Benchmark for C6H7BrO4 (P-1)

Volume
- measured: 10.88 Å³/atom (170 K, diffraction)
- calculated, r²SCAN+rVV10: 10.21 Å³/atom